Simulation summary

compound & symmetry & case & experiment & theory & result \\
\hline
aluminium (Al) & - & - & band gap 0 eV (a metal, no gap) & SCAN & computed band gap 0.00 eV \\
antifluorite sodium monosulfide & Fm-3m, no. 225 & under 4 GPa & - & LDA (VWN) & electron effective mass 0.28 m_e \\
AuCu3-type Pd3Sc & - & - & - & PBEsol & electron-phonon coupling constant λ 0.247; electrons' mean free path at 300 K 14.21 nm \\
SnSi3 & P-4m2 & on the lattice of GeSi3 & - & r2SCAN & mean distance to the nearest neighbour 2.339 Å; mean distance from the Sn site to its 4 nearest neighbours 2.465 Å \\
gamma titanium monoaluminide & - & - & - & RPBE & volume 16.6 Å³/atom \\
fcc Ca & Fm-3m & - & bulk modulus 16.8 GPa (compressibility) & PBEsol & bulk modulus 18 GPa \\
GeSi3 & P-4m2, no. 115 & [110]–[001] shear strain: +3% & - & GFN1-xTB (tight binding) & energy relative to the unstrained cell 3.332 meV/atom; shear stress 1.578 GPa \\
titanium(IV) selenide (TiSe2) & I41/amd, no. 141 & - & TiSe2 (hexagonal layered, charge density wave state, P-3m1): Debye temperature 209 K (ceramic, calorimetric, low-temperature heat capacity fit) & PBEsol & elastic constant C44 29.52 GPa; Poisson's ratio (Hill average) 0.203; longitudinal speed of sound in a polycrystal 4.343 km/s; transverse speed of sound in a polycrystal 2.651 km/s; elastic Debye temperature 314.4 K \\